DFT results

Formula; Space group; System; Functional; Remark; Result; observed
HgCd3Te4; Pmm2, No. 25; -; v2-sregTM; -; calculated band-gap energy 0.61 eV; Cd0.75Hg0.25Te (alloy, F-43m): optical gap = 1.15 eV (film, electrodeposited as x = 0.72, annealed at 300 C with Hg loss, optical absorption)
CaMgIn; P4/nmm, No. 129; 3 GPa; PET-OMat-S (machine-learned potential); -; volume 26.1 A^3/atom; -
Sr2OS; R-3m, No. 166; -; PBEsol; -; "lowest zone-center optical phonon frequency (negative if imaginary) 101.9 cm-1; isotropic average of the lattice thermal conductivity tensor at room temperature 2.974 W m-1 K-1; κL (⊥ c, 300 K) 2.595 W m-1 K-1; c-axis phonon thermal conductivity κph at room temperature 3.732 W m-1 K-1; average lattice thermal conductivity of the isotopically pure crystal at room temperature 2.979 W m-1 K-1"; -
HgHfCl6; R-3; +1.5% uniaxial strain along [0001]; PBEsol; -; calculated lowest direct band-gap energy E_dir 2.134 eV; -
In3Zn2Sn; P4/mmm, No. 123; constrained to the Mg3Zn2Sn lattice; PBEsol; -; electronic density of states near the Fermi level (within about 0.2 eV) 0.401 states/eV per atom; -
Au2CuSbSe4; I-42m, No. 121; -; r²SCAN+D4; -; electronic density of states near the Fermi level (within about 0.4 eV) 0.439 states/eV per atom; -
Rh2AgCu3; P4/mmm, No. 123; constrained to the Rh2AgZn3 lattice; r²SCAN; -; calculated band-gap energy 0.00 eV; -
Mo2ZrN; Cmmm, No. 65; -; MACE-MPA-0 (machine-learned potential); -; lowest zone-center optical phonon frequency (negative if imaginary) 55.57 cm-1; -
ZrIn2Al; I4/mmm, No. 139; -; r²SCAN; -; "D_calc 6.998 g/cm^3; mean nearest-neighbor separation 2.927 Å; lattice parameter a 4.139 Å; length of lattice vector c 9.634 Å; mean Al-site bond distance (CN = 12) 3.093 Å"; -
fluorite-type LaH2; Fm-3m, No. 225; +1% (110) biaxial strain; PBEsol; -; "electronic density of states near the Fermi level (within about 0.2 eV) 0.323 states/eV per atom; mean magnitude of the group velocity on the Fermi surface 5.012 10⁵ m/s; ħω_p (directional average) 3.897 eV; product of resistivity and electron mean free path, averaged over directions 16.95 10⁻¹⁶ Ω m²; strain energy Es 1.236 meV atom⁻¹; mean in-plane normal stress in the tension-positive convention 1.329 GPa"; LaH2 (Fm-3m): plasma energy = 3.88 eV (film, ellipsometry)
Ca2AgAuP2; C2/m; -; LDA; -; "electronic density of states near the Fermi level (within about 0.4 eV) 0.203 states/eV per atom; CaAuP–CaAgP mixing energy (P63/mmc endmembers as reference) 3.058 meV atom⁻¹"; -
In3NAsSb; P3m1; +0.5% uniaxial strain along [1-100]; MACE-MPA-0 (machine-learned potential); -; "strain energy Es 0.073 meV atom⁻¹; uniaxial stress (+ tensile, − compressive) 0.185 GPa"; -
CsH2I; Pmmn; -; r²SCAN; without LO-TO splitting; highest optical phonon frequency at Γ 4346 cm-1; -
CdZnSeTe; R3m, No. 160; -0.8% (10-10) biaxial strain; r²SCAN; -; volume 28.5 A^3/atom; -
SmSb2O4Br; P4/mmm, No. 123; -; HISS; -; highest spin moment of any atom 4.948 μB; -
BaCaBiTaO6; Cm, No. 8; -; PBEsol; -; ΔHf -2.59 eV atom⁻¹; -
Si3C; P3m1, No. 156; 10 GPa; r²SCAN; -; "lattice parameter a 3.298 Å; length of lattice vector c 5.798 Å; D_calc 2.927 g/cm^3; mean nearest-neighbor separation 1.984 Å; d_min(Si–first shell) 1.882 Å; distance from silicon to the furthest atom in its first coordination sphere 2.294 Å"; -
ScNiAs; F-43m; -0.5% biaxial strain in the (001) plane; PET-OMat-S (machine-learned potential); -; "isotropic average of the lattice thermal conductivity tensor at room temperature 14.56 W m-1 K-1; κL (⊥ c, 300 K) 14.65 W m-1 K-1; c-axis phonon thermal conductivity κph at room temperature 14.39 W m-1 K-1; average lattice thermal conductivity of the isotopically pure crystal at room temperature 15.02 W m-1 K-1"; -
Au3Sn6BiSb2; C2/m, No. 12; -1.5% uniaxial deformation along [001]; HISS; -; calculated band-gap energy 0.00 eV; -
CaRh3InGe; P-6m2, No. 187; -; HSE06; -; "C33 262.6 GPa; C44 67.99 GPa; Hill-averaged Poisson ratio 0.321; polycrystalline longitudinal elastic wave velocity vl 4.926 km s⁻¹; S-wave velocity of the polycrystalline material 2.531 km s⁻¹; elastic-constant Debye temperature TD 319.1 K"; -
SrCa2F6; P-31m; -; PBEsol; -; volume 16.6 A^3/atom; -
Mg5CdZn4Sn2; I4/mmm; +2.4% biaxial strain in the (001) plane, other dimensions held; HSE06; -; calculated band-gap energy 0.00 eV; -
NiAs-type NbS; -; ε_biax = +3% in the (10-10) plane, all other strains zero; HSE06; -; lowest zone-center optical phonon frequency (negative if imaginary) 125.0 cm-1; -
Ca2VO3; Immm, No. 71; -; PBEsol; doubtful; average electron effective mass 1.04 m₀; -